DFT results

[PBE] Ge2NiPt3Si2 (Pm): density of states within about 0.2 eV of the Fermi level = 0.302 states/eV per atom
[PBE] AsGaInSb (P3m1), -0.5% biaxial strain in the (0001) plane: density of states within about 0.2 eV of the Fermi level = 0.121 states/eV per atom, energy relative to the unstrained cell = 0.484 meV/atom, mean in-plane stress, positive in tension = -0.467 GPa
[vdW-DF-C09] LuCuSn (P63mc), +1.6% biaxial strain in the (10-10) plane: density of states within about 0.2 eV of the Fermi level = 0.153 states/eV per atom, energy relative to the unstrained cell = 5.174 meV/atom, mean in-plane stress, positive in tension = 2.562 GPa
[r2SCAN] ThHg2 (P63/mmc), -3.6% biaxial strain in the (10-10) plane: density of states within about 0.2 eV of the Fermi level = 0.467 states/eV per atom, energy relative to the unstrained cell = 27.10 meV/atom, mean in-plane stress, positive in tension = -4.406 GPa
[PBEsol] lanthanum orthoferrite (Imma): density of states within about 0.2 eV of the Fermi level = 0.542 states/eV per atom, spin polarisation near the Fermi level = -63.76 %, largest spin moment on one atom = 2.611 μB [lab value: LaFeO3 (Pnma): ordered moment = 3.77 μB (powder, for Fe, time-of-flight neutron diffraction)]
[PBE] CdO2SeZr (P4/mmm): density of states within about 0.2 eV of the Fermi level = 0.226 states/eV per atom
[PBE] δ′-dititanium nitride: density of states within about 0.2 eV of the Fermi level = 0.442 states/eV per atom
[PW91] AuCdY6 (Pm-3), at 6 GPa: density of states within about 0.2 eV of the Fermi level = 1.400 states/eV per atom
[PBEsol] CoFeMnNi5 (Pmm2): density of states within about 0.2 eV of the Fermi level = 0.785 states/eV per atom, spin polarisation near the Fermi level = -23.32 %, largest spin moment on one atom = 3.025 μB
[PBEsol] N4Nb3Ta (P-6m2), +0.75% uniaxial strain along [0001]: density of states within about 0.2 eV of the Fermi level = 0.086 states/eV per atom, energy relative to the unstrained cell = 1.343 meV/atom, uniaxial stress, positive in tension = 5.641 GPa
[WC] CGe2Si2Sn (Imm2), +3% shear strain between [001] and [100]: density of states within about 0.2 eV of the Fermi level = 0.219 states/eV per atom, energy relative to the unstrained cell = 2.330 meV/atom, shear stress = 1.369 GPa
[PBE] Ba3Cd3Ge2Si (R32): density of states within about 0.2 eV of the Fermi level = 0.340 states/eV per atom
[LDA] NbO6Sr2Zr (P4/mmm): density of states within about 0.2 eV of the Fermi level = 0.211 states/eV per atom
[PBEsol] PtPdSi2 (Pmn21), -1.6% biaxial strain in the (001) plane: density of states within about 0.2 eV of the Fermi level = 0.237 states/eV per atom
[LDA] TiNbAlC (P-3m1), +2.4% uniaxial strain along [1-100] (remark: doubtful: the k-mesh, or the interpolation on it, may be too coarse): density of states within about 0.2 eV of the Fermi level = 0.309 states/eV per atom
[r2SCAN] zirconium mononitride (P63/mmc): density of states within about 0.2 eV of the Fermi level = 0.263 states/eV per atom, shear modulus (Hill average) = 151.7 GPa, Young's modulus (Hill average) = 380.9 GPa, elastic constant C11 = 500.8 GPa, elastic constant C12 = 147.3 GPa, elastic constant C13 = 122.5 GPa [lab value: ZrN (fcc, Fm-3m): Young's modulus = 510 GPa; ZrN (rock salt, Fm-3m): shear modulus = 153 GPa (average shear modulus)]